Computed values

rhombohedral Se [R-3m, No. 166], under 1 GPa by PBE+D3(BJ) => volume 21.4 A^3/atom [measured: Se (P21/c) at ambient pressure: volume = 28.47 Å³/atom (173 K, diffraction)]
tetragonal BaSrZr2O6 [P4/mmm, No. 123], ε_biax = +1.2% in the (001) plane by rigid-ion Morse (force field) => volume 14.9 A^3/atom
orthorhombic CaCdAsCl [Pmm2, No. 25], under 1 GPa by LDA => volume 22.9 A^3/atom
SbSI [Pnma], started as Pnma by PET-OMAD-S+D3(BJ) (machine-learned potential) => volume 26.3 A^3/atom [measured: volume = 29.73 Å³/atom (diffraction)]